DFT results

formula, space group, system, functional, remark, result, measured
NbZrN₂, "P4/mmm, no. 123", -, LDA, doubtful: it includes the strain energy of another functional's geometry, energy of mixing from ZrN and NbN in the Fm-3m structure 3.834 meV/atom, -
ZrVN2, P-3m1, "neutral Zr vacancy, under -4.5% of biaxial strain in the (0001) plane (on the ordered crystal's own axes), 36-atom cell", PBEsol, -, density of states within about 0.4 eV of the Fermi level 0.528 states/eV per atom, -
Hg₂AsI (112̄0) surface, "R3m, no. 160", thickness t = 9.0 Å, PET-OMAD-S (machine-learned potential), -, surface energy 0.08 J/m², -
SnGeSi₄N₈, "Pm, no. 6", "v_Si (q = 0) (site 1 of 4), 28 atoms/cell", PBE, -, mean outward shift of the defect site's first shell of neighbours 0.107 Å; largest shift of a host atom 0.325 Å, -
o-HfO₂ (100) surface, "Pca2₁, no. 29", thickness t = 5.3 Å, PW91, "doubtful: the cells may differ in a second way, such as a distortion that only some of them made, so their differences needn't come from the stated change", calculated smallest direct gap 4.047 eV, "bulk HfO2 (monoclinic, P21/c): smallest direct gap 5.61 eV (powder, 300 K, diffuse reflectance)"
ZrTa2C3, Immm, "(001) surface, 14.5 Å film", vdW-DF-cx, doubtful: it includes the strain energy of another functional's geometry, surface energy 4.18 J/m², -
Si₃Ge₂Sn (100) surface, "Imm2, no. 44", "hydrogen-terminated film, 4.1 Å thick", PBEsol, -, calculated band gap 1.46 eV, -
SnAg₃, -, "(100)-oriented slab, roughly 7 Å in thickness, outermost Ag sites occupied by Cu", r²SCAN+SOC, -, calculated band gap 0.00 eV, -
Sn₂CuAu, "R3, no. 146", "v_Cu (q = 0) (site 3 of 3), 24-atom supercell, referenced to the pure elements", SCAN, doubtful: it includes the strain energy of another functional's geometry, formation energy 0.48 eV, -
Li4NH, I41/a, "(001) surface, 9.8 Å film", r²SCAN, doubtful, shortest distance between two atoms 1.846 Å, -
NiO, "I4/mmm, no. 139", +2.4% biaxial strain in the (001) plane, vdW-DF, not the ground state, density of states within about 0.4 eV of the Fermi level 0.505 states/eV per atom; spin polarisation near the Fermi level -14.81 %; largest spin moment on one atom 1.515 μB, "unstrained NiO (Fm-3m): ordered moment 1.8 μB (for Ni, antiferromagnetic)"
ordered Ge₀.₀₆₂₅Si₀.₉₃₇₅, "Cm, no. 8", "Geᵢ (q = 0), 48-atom supercell, Si-rich conditions", MACE-MPA-0 (machine-learned potential), -, formation energy 0.17 eV, -
SnSi₅C₆, "P3m1, no. 156", "v_Si (q = 0) (site 3 of 5), 48 atoms/cell", PBEsol, -, mean outward shift of the defect site's first shell of neighbours 0.251 Å; largest shift of a host atom 0.290 Å, -
Hf₂CO (101̄0) surface, "R3̄m, no. 166", thickness t = 5.6 Å, LDA, -, density of states within about 0.2 eV of the Fermi level 0.519 states/eV per atom, -
Al₂Cu₂AgNi, "P4mm, no. 99", "Li_Ni, on 1 of 4 sublattice sites", PBE, -, density of states within about 0.4 eV of the Fermi level 0.286 states/eV per atom, -
ordered Ga₂Se₀.₅S₂.₅, "P1, no. 1", -, PBE, -, volume 23.3 Å³ per atom, -
TaZrCN, "P3m1, no. 156", -, PBE, -, formation energy -1.07 eV per atom, -
BaS₂ (001) surface, "Cmcm, no. 63", thickness t = 15.0 Å, PBE+D3(BJ), -, electron affinity 2.91 eV, -
Ga₅InTe₆, "Cm, no. 8", -, HSE06, -, calculated smallest direct gap 1.306 eV, -
MnVAlB2, C2/m, -, r²SCAN, -, formation energy -0.50 eV per atom, -
PbGe, "F4̄3m, no. 216", "Ge_Pb (q = 0), 32 atoms/cell", LDA, -, density of states within about 0.4 eV of the Fermi level 0.118 states/eV per atom, -
Zn₄MgS₄Se (112̄0) surface, "R3m, no. 160", thickness t = 3.9 Å, r²SCAN, -, electron affinity 3.03 eV, -
Ga₃Li (111) surface, "Pm3̄m, no. 221", thickness t = 4.6 Å, SCAN, -, calculated band gap 0.00 eV, -
ordered InCl₀.₅Br₀.₅, "Amm2, no. 38", "2D slab, layer count 2", HSE06@PBE, doubtful, electron affinity 2.85 eV, -